Calculated properties

Q: What does PET-MAD-S 1.6 (machine-learned potential) give for the (001) face of MgYPd [Pnma] (4.3 Å slab)?
A: The surface energy is 0.99 J/m2.

Q: What does mBEEF give for SrCu [P63/mmc] (remark: doubtful)?
A: The density of states within about 0.4 eV of the Fermi level is 0.548 states/eV per atom.

Q: What does r²SCAN give for Si substituting for Al (site 1 of 3) in GaAl3N2As2 [Pm] (1 in 12)?
A: The substitution energy is 2.25 eV.

Task: estimate the SOGGA11 result for a substitutional nickel impurity at the chromium site in WCrMn4 [F-43m] (substituted fraction x = 1/4).
Answer: density of states within about 0.4 eV of the Fermi level 1.455 states/eV per atom

Task: estimate the r2SCAN+SOC result for a substitutional indium impurity at the thallium site in TlPdF3 [Pm-3m] (substituted fraction x = 1/8).
Answer: substitution energy 0.39 eV

Task: estimate the HSE06 result for a neutral hydrogen vacancy (site 2 of 2) in KGeH3 [Pmn21] (40-atom cell, chemical potentials of the pure elements) (remark: doubtful: it includes the strain energy of another functional's geometry).
Answer: formation energy 0.89 eV

Task: estimate the r²SCAN result for Cu substituting for Ni (site 1 of 2) in Ni4ZnO8 [R-3m] (1 in 8) (remark: not the ground state; doubtful).
Answer: lattice constant a 5.652 Å, lattice constant c 14.75 Å, mean distance from the doped site to its 6 nearest neighbours 2.016 Å and change in volume per atom 0.014 %

Q: What does HSE06 give for a neutral Cs vacancy in CsLaSTe [R3m] (28-atom cell) (remark: doubtful)?
A: The net spin moment of the cell is 0.000 μB and the largest spin moment on one atom is 0.000 μB.

Task: estimate the HSE06 result for Pt substituting for Si in FeSi2 [P4/mmm] (1 in 16).
Answer: density of states within about 0.4 eV of the Fermi level 0.170 states/eV per atom

Q: What does r2SCAN+D3(BJ)-ATM give for the (110) face of CaLaYAg [P4mm] (5.1 Å slab)?
A: The density of states within about 0.2 eV of the Fermi level is 1.025 states/eV per atom.

Q: What does r²SCAN give for the (110) face of Ti2NiAu [P4mm] (4.5 Å slab)?
A: The density of states within about 0.2 eV of the Fermi level is 0.804 states/eV per atom.

Q: What does HSE06 give for the (101) face of FeIn2S4 [I-42m] (4.9 Å slab)?
A: The largest spin moment on one atom is 3.392 μB.

Task: estimate the rVV10 result for Ga8TaTe7 [Pm] (intermediate pair configuration).
Answer: density of states within about 0.4 eV of the Fermi level 0.373 states/eV per atom and interaction energy of the pair (negative for attraction) -0.836 eV

Task: estimate the r²SCAN result for the (010) surface of Th2Al2C3 [Pnnm] (17.3 Å film).
Answer: calculated band gap 0.00 eV

Task: estimate the MACE-MPA-0 (machine-learned potential) result for Ba2SrAg [Pnma] (remark: without LO-TO splitting).
Answer: highest zone-center phonon frequency 90 cm-1

Task: estimate the SevenNet-0 (machine-learned potential) result for BeHg3Te4 [P-43m].
Answer: bulk modulus 36 GPa

Q: What does PET-MAD-S 1.6 (machine-learned potential) give for a substitutional germanium impurity at the antimony site in half-Heusler ZrRuSb (substituted fraction x = 1/8)?
A: The substitution energy is 0.92 eV.

Q: What does r²SCAN give for a substitutional gallium impurity at the rhodium site in Ti2Rh [I4/mmm] (substituted fraction x = 1/9)?
A: The lattice constant a is 3.056 Å, the lattice constant c is 9.847 Å, the mean distance from the doped site to its 8 nearest neighbours is 2.702 Å and the change in volume per atom is 0.834 %.

Q: What does HSE06 give for Ta2WO6 [C2/m]?
A: The calculated band gap is 0.00 eV.

Q: What does HSE06 give for the (11-20) face of α-SrUO4 (3.9 Å slab)?
A: The mean distance to the nearest neighbour is 2.075 Å, the distance between the film's outermost nuclei is 2.415 Å and the shortest distance between two atoms is 1.917 Å.

Q: What does r2SCAN+D3(BJ) give for a 2D form of MoReS4 [Pm] (layer count 1)?
A: The ionization energy is 4.89 eV.

Q: What does HSEsol give for the (010) surface of CdSnO3 [P21/m] (11.4 Å film)?
A: The calculated smallest direct gap is 2.288 eV.
In the lab, bulk CdSnO3 (Pnma) shows an optical gap of 3.0 eV (at an unstated temperature).

Task: estimate the PBE0 result for a substitutional rubidium impurity at the potassium site in Fr2KFeF6 [Fm-3m] (substituted fraction x = 1/4).
Answer: calculated widest gap near the Fermi level 5.857 eV, calculated gap between filled and empty levels 5.857 eV, net spin moment of the cell 20 μB and largest spin moment on one atom 4.348 μB

Task: estimate the r2SCAN+rVV10 result for a 2D form of Cr3CoTe8 [C2/m] (layer count 1).
Answer: density of states within about 0.2 eV of the Fermi level 0.492 states/eV per atom, spin polarisation near the Fermi level 15.74 % and largest spin moment on one atom 3.006 μB

Q: What does r²SCAN give for La2Ni4AgSi3 [P-4m2]?
A: The lattice constant a is 4.168 Å and the lattice constant c is 9.621 Å.

Q: What does LDA give for a neutral oxygen vacancy (next to 2 Ge and 1 Si) in GeSiO4 [P-421m] (cell size N_atoms = 24)?
A: The calculated widest gap near the Fermi level is 2.862 eV and the calculated gap between filled and empty levels is 2.862 eV.

Q: What does PBE0@PBE give for a 2D form of 6H-PbI2 (2-layer stack)?
A: The calculated band gap is 3.83 eV.
Experimentally, PbI2 (R-3m) has a band gap of 2.98 eV (film, 1 layer, scanning tunnelling spectroscopy).

Task: estimate the r²SCAN result for HfZrAs2S2 [C2].
Answer: lattice constant a 6.258 Å, lattice constant b 12.41 Å and lattice constant c 3.630 Å

Q: What does HSE06 give for a substitutional silicon impurity at the germanium site (site 1 of 2) in GeS2 [Fdd2] (substituted fraction x = 1/12)?
A: The calculated widest gap near the Fermi level is 3.618 eV and the calculated gap between filled and empty levels is 3.618 eV.
Measurements on undoped GeS2 (phase not stated) find a band gap of 3.4 eV.

Task: estimate the r2SCAN+rVV10 result for a substitutional chromium impurity at the molybdenum site in MoO3-II (substituted fraction x = 1/8).
Answer: substitution energy 2.11 eV

Q: What does r2SCAN+D3(BJ)-ATM give for a neutral sulfur vacancy (site 1 of 5) in a sheet of Ta2Mo3S10 (30-atom cell, chemical potentials of the pure elements)?
A: The formation energy is 3.09 eV.

Q: What does HSE06 give for the (100) face of Ni6GeTe2 [I4mm] (3.7 Å slab)?
A: The calculated band gap is 0.00 eV.